Computed values

rhombohedral TaWCo3Cu [No. 160], (0001) biaxial strain, ε = -0.5%
functional: LDA
ε⊥ (normal to the (0001) plane): 0.386 %

monoclinic NaLiMn2O4 [No. 3]
functional: PBE
magnetic moment per atom: 0.00 Bohr magnetons per atom

trigonal AlB3N3P [No. 156]
functional: PET-OMAD-S+D3(BJ) (machine-learned potential)
remark: doubtful: it relaxed to a cell whose proportions differ from the given one's by over 8%; without LO-TO splitting
maximum zone-center phonon frequency (no LO-TO splitting): 1056 cm⁻¹

tetragonal Zr3HfO8 [No. 115]
functional: SevenNet-0+D3(BJ) (machine-learned potential)
volume: 11.4 Å³/atom

hexagonal TaNbIn2Se4 [No. 187], at a pressure of 1.5 GPa
functional: MACE-MPA-0 (machine-learned potential)
volume: 23.6 Å³/atom

trigonal Pb2ZnSe3 [No. 164]
functional: PBE
remark: doubtful
density of states N(E) averaged over approximately EF ± 0.2 eV: 0.013 states/eV per atom

alpha-LiFeO2-type lithium indate, uniaxial strain ε = -1% along [001]
functional: LDA
E(ε) − E(0): 0.308 meV atom⁻¹
applied uniaxial stress (σ > 0 for tension): -0.668 GPa

rhombohedral barium metatitanate [No. 160]
functional: r2SCAN
remark: without LO-TO splitting
maximum zone-center phonon frequency (no LO-TO splitting): 541 cm⁻¹
measured: highest zone-centre phonon 522 cm⁻¹ (single crystal, Raman scattering)